First-principles data

Task: estimate the LDA result for Al2InN4Sc [No. 82].
Answer: me* 0.34 m0

Q: What does GW (G0W0@PBE) give for InRbTe2 [No. 140]?
A: The theoretical Eg^dir is 2.281 eV.

Q: What does PET-OMAD-S (machine-learned potential) give for tantalum pentoxide [No. 65] (under biaxial strain of +1.5% in the (001) plane)?
A: The V/N is 14.2 Å3/atom.
Experiment gives unstrained Ta2O5 (Pmmm) a volume of 12.73 Å³/atom (diffraction).

Q: What does PBE give for Ga3As2Sb [I-4m2]?
A: The V/N is 25.9 Å3/atom.

Task: estimate the PW91 result for Al2GaN4Sc [No. 6] (shear strain of +5.4% between the [001] and [010] directions).
Answer: me* 0.31 m0

Task: estimate the WC result for Ge2NiPt [No. 31] (under biaxial strain of +1% in the (001) plane).
Answer: electronic density of states near the Fermi level (within about 0.2 eV) 0.326 states/eV per atom, strain-induced change in total energy 1.574 meV/atom and ⟨σ∥⟩ (tension positive) 1.929 GPa

Q: What does PET-OMat-S (machine-learned potential) give for Y2Sc2GaN5 [R3m]?
A: The shear modulus (VRH average) is 71.04 GPa, the Hill Young's modulus EH is 187.6 GPa, the second-order elastic constant C11 is 316.1 GPa, the second-order elastic constant C12 is 128.3 GPa, the second-order elastic constant C13 is 80.94 GPa and the second-order elastic constant C33 is 353.5 GPa.

Task: estimate the GFN1-xTB (tight binding) result for Ga3AlP4 [P3m1].
Answer: V/N 22.2 Å3/atom